First-principles data

The (10-10) surface of Al5GaAs6 [P31m] (18.2 Å film) was studied in HSE06@PBE, where its calculated Eg equals 1.93 eV.
Within GW (G0W0@PBE), ZnSnO3 [R32] is found to have a calculated Eg of 2.38 eV. In the lab, ZnSnO3 (R-3) shows a band gap of 3.7 eV (powder, optical absorption).
A sheet of SnSSe was studied in HSE03, where its calculated Eg equals 1.50 eV.
Within HSE06, rock salt silver bromide [Fm-3m, no. 225] is found to have a calculated Eg of 2.04 eV. Experiment gives it a band gap of 2.5 eV (powder, UV-vis diffuse reflectance).